Simulation summary

| crystal | symmetry | system | functional | remark | highest phonon wavenumber at q = 0 (without LO–TO splitting) [cm^-1] | observed |
|---|---|---|---|---|---|---|
| As1 C1 Cs1 Y2 | P4mm, no. 99 | - | PBE | without LO-TO splitting | 349 | - |
| L12 Pt3Sn | - | -2.25% biaxial strain in the (110) plane, other dimensions held | PET-OMAD-S (machine-learned potential) | without LO-TO splitting | 197 | - |
| tetragonal BaTiO3 | - | +1% uniaxial strain along [001], other dimensions held | PBEsol | without LO-TO splitting | 535 | unstrained BaTiO3 (P4mm): highest zone-centre phonon = 515 cm⁻¹ (single crystal, Raman) |
| Ga1 N1 | - | +3% biaxial strain in the (0001) plane, other dimensions held | PBEsol | without LO-TO splitting | 639 | unstrained Ga1 N1 (P63mc): highest zone-centre phonon = 692 cm⁻¹ (300 K, inelastic x-ray scattering) |
| Co3 Pt1 Si4 | Pm, no. 6 | - | GFN1-xTB (tight binding) | without LO-TO splitting | 424 | - |
| beta-TaNO | P2_1/c, no. 14 | -2.4% uniaxial strain along [001] | PBE | without LO-TO splitting | 819 | unstrained TaNO (P21/c): highest zone-centre phonon = 835 cm⁻¹ (powder, Raman at ambient conditions) |
| Al1 Cu3 | P4/mmm, no. 123 | -4.5% uniaxial strain along [001], other dimensions held | EAM (force field) | without LO-TO splitting | 330 | - |
| Al2 Co1 Ni1 | P4/mmm, no. 123 | at 8 GPa | r2SCAN | without LO-TO splitting | 421 | - |
| HfO2 | - | sheet, -1.2% biaxial strain in its plane | PET-MAD-S 1.6 (machine-learned potential) | without LO-TO splitting | 573 | - |
| rock-salt PbTe | Fm-3m | - | LDA | without LO-TO splitting | 26 | highest zone-centre phonon = 18 cm⁻¹ (rock salt, 5 K, optical spectroscopy) |
| HfAsI | P3m1 | - | PET-OMAD-S+D3(BJ) (machine-learned potential) | without LO-TO splitting | 214 | - |
| In1 N3 Sc2 | P4/mmm, no. 123 | +1.5% uniaxial strain along [001] | PBEsol | without LO-TO splitting | 599 | - |